Simulation summary

[r²SCAN] AlMgO₄Sc (#160): lowest optical phonon at the zone centre (negative if imaginary) = 147.3 cm⁻¹, lattice thermal conductivity across the c axis at 300 K = 26.41 W/(m K); vs experimental value: AlMgO4Sc (R-3m): thermal conductivity = 6.2 W/(m K) (295 K, dc heated bar)
[LAK] BaMnO₆W (#149) (remark: doubtful: it includes the strain energy of another functional's geometry): formation energy = -2.59 eV per atom
[HSE] CoPb₂ (#140) (remark: without LO-TO splitting): highest zone-center phonon = 140 cm⁻¹
[r²SCAN] Ag₂ZnZr₂ (#139): volume = 18.7 Å³ per atom
[r²SCAN] Ba₂CuNiO₄ (#12), -2% biaxial strain in the (001) plane: largest spin moment on one atom = 0.562 μB, energy relative to the unstrained cell = 8.163 meV/atom, mean in-plane stress, positive in tension = -4.252 GPa
[GGA-PBEsol] K2PdH6 (Fm-3m): Poisson's ratio (Hill average) = 0.271, longitudinal speed of sound in a polycrystal = 3.490 km/s, transverse speed of sound in a polycrystal = 1.956 km/s, elastic Debye temperature = 265.2 K
[PET-MAD-S 1.6+D3(BJ) (machine-learned potential)] wurtzite TeZn, +3.38% shear strain between [0001] and [1-100]: energy relative to the unstrained cell = 1.875 meV/atom, shear stress = 0.641 GPa
[GGA-PBEsol] AlTa₄ (#87): formation energy = -0.03 eV per atom; vs experimental value: AlTa4 (phase not stated): formation enthalpy = -43.5 kJ/mol (298 K, Knudsen effusion mass spectrometry)